First-principles data

* Al2CS(11-20) surface [R3m, no. 160], 13.8 Å film: HSE06@PBE E_vac − E_VBM 5.28 eV
* phenacite-type germanium nitride: PBE a 8.127 Å, c 3.113 Å, density 5.108 g/cc, average nearest-neighbour interatomic distance 1.853 Å, shortest interatomic distance d_min 1.852 Å; vs lab value: a = 8.028, c = 3.077 Å (β); Ge3N4 (hexagonal): density 5.25 g/cm³ (powder, 298 K)
* RhIr3O8 [Cmmm], bismuth replacing iridium (site 2 of 2), sublattice concentration 1/6: PBEsol a 6.437 Å, b-axis lattice constant 6.433 Å, c 6.379 Å, average bond length at the dopant site (6 nearest neighbors) 2.140 Å, ΔV/V (per-atom volumes) 4.568 %
* tetragonal bismuth chloride oxide, ultrathin sheet, 1 layer: SevenNet-0+D3(BJ) (machine-learned potential) cleavage energy 0.42 J/m²
* fcc gold: r2SCAN+rVV10 volume per atom 17.3 A^3/atom; vs lab value: volume 16.96 Å³/atom (diffraction)
* Zr2AlC MAX phase [P63/mmc], neutral C vacancy, 32-atom cell, from the pure elements: r²SCAN formation energy E_f 3.22 eV
* CsCl-type RuSi [Pm-3m], (110) surface, 10.4 Å film: PW91 electronic DOS in a window of about ±0.2 eV centered on the Fermi energy 0.351 states/eV per atom
* tin diselenide [Fd-3m, no. 227]: PBE density 5.434 g/cc, average nearest-neighbour interatomic distance 2.751 Å, a 11.06 Å, average distance from Se to its 3 nearest neighbors 2.751 Å; vs lab value: SnSe2 (trigonal, P-3m1): density 6.01 g/cm³
* CsPbICl2 [P4/mmm, no. 123]: PBE mh* (harmonic average over directions) 0.196 m_e, frequency of the highest optical mode at Γ in the computed cell 92.10 1/cm, arithmetic mean of the Voigt and Reuss shear moduli 8.51 GPa, Young's modulus (Voigt–Reuss–Hill average) 22.18 GPa, ν_VRH 0.304, polycrystalline longitudinal sound velocity 2.701 km s⁻¹
* rock-salt PbSe [Fm-3m], neutral Pb vacancy, 32-atom cell: SCAN (remark: doubtful: the moment doesn't fit the electron count, so bands are partly filled on this k-mesh) net spin magnetic moment per cell 0.569 Bohr magnetons, highest spin moment of any atom 0.028 Bohr magnetons
* lanthanum copper oxytelluride(1 0 0) surface [P4/nmm, no. 129], 6.3 Å film: PBE E_vac − E_VBM 3.05 eV
* In4AsP3 [P-43m, no. 215]: PBE density 4.787 g/cc, average nearest-neighbour interatomic distance 2.597 Å, a 6.014 Å, average distance from P to its 4 nearest neighbors 2.590 Å, average distance from As to its 4 nearest neighbors 2.647 Å
* WSSe [P-3m1, no. 164], ultrathin sheet, 1 layer: r²SCAN electron effective mass 0.33 m_e
* cadmoselite (cadmium selenide), (10-10) facet, 14.9 Å film: PBE+D3(BJ) computed energy gap 1.07 eV; vs lab value: bulk CdSe (hexagonal, P63mc): band gap 1.74 eV
* SrCaTe2 [P4/mmm], (110) surface, 19.4 Å film: HSE06@PBE computed direct band gap 2.594 eV
* Ge3Sn3N8 [P-6]: PBEsol density 5.726 g/cc, average nearest-neighbour interatomic distance 1.898 Å, a 8.414 Å, c 3.245 Å, average distance from Sn to its 4 nearest neighbors 2.028 Å
* sulvanite copper niobium selenide [P-43m, no. 215]: PBE low-frequency dielectric constant 7.6
* hcp silver(0001) surface [P63/mmc, no. 194], 4.7 Å film: EAM (force field) E_surf 0.61 J/m²; vs lab value: Ag (Fm-3m): mean surface energy 1.14 J/m² (crystal-vapour)
* Ga2AlSb3 [P3m1], Zn substituting for Ga (site 1 of 2), 25% Zn: PBE+D3(BJ) computed energy of the lowest unoccupied state relative to the highest occupied state 0.000 eV
* MgCd2PAs [P3m1], (11-20) surface, 8.4 Å film: HSE06@PBE CBM depth below vacuum 4.10 eV
* fcc calcium(1 1 0) surface, 13.5 Å film: MEAM (force field) E_surf 0.47 J/m²
* Ni2MnIn(1 1 0) surface [Fm-3m, no. 225], 4.3 Å film: PBE electronic DOS in a window of about ±0.2 eV centered on the Fermi energy 0.700 states/eV per atom, spin polarisation near the Fermi level -13.94 %, highest spin moment of any atom 3.619 Bohr magnetons
* HfZrSi2 [P21/m, no. 11]: PBE shortest interatomic distance d_min 2.471 Å
* Hf3ZnN [Cmcm, no. 63], neutral Zn_{i}, 30-atom cell: r²SCAN greatest distance moved by any host atom 0.564 Å
* HfPtSi2(0 1 0) surface [Pmc21, no. 26], 20.4 Å film: LDA (remark: doubtful: it includes the strain energy of another functional's geometry) E_surf 2.93 J/m²
* IrCuAl4 [R-3m, no. 166]: PBE incompressibility 109 GPa
* B2 ruthenium aluminide(1 1 0) surface [Pm-3m, no. 221], 10.5 Å film: PBE (remark: doubtful: it includes the strain energy of another functional's geometry) E_surf 2.19 J/m²
* osbornite (titanium nitride): PBEsol electronic DOS in a window of about ±0.2 eV centered on the Fermi energy 0.404 states/eV per atom, mean Fermi velocity ⟨vF⟩ 7.327 10⁵ m/s
* BAs [Fmm2], sheet, 1 layer: r²SCAN (remark: doubtful: it includes the strain energy of another functional's geometry) heat of formation 0.32 eV per atom
* LaY3Al8 [P-4m2, no. 115]: PET-OMAD-S (machine-learned potential) volume per atom 20.2 A^3/atom
* NbWSi4(0 1 0) surface [Cmmm, no. 65], 12.1 Å film: SevenNet-0 (machine-learned potential) E_surf 1.23 J/m²
* hcp Co [P63/mmc], (0001) surface, 18.1 Å film: PBE electronic DOS in a window of about ±0.2 eV centered on the Fermi energy 0.885 states/eV per atom, spin polarisation near the Fermi level -65.09 %, highest spin moment of any atom 1.757 Bohr magnetons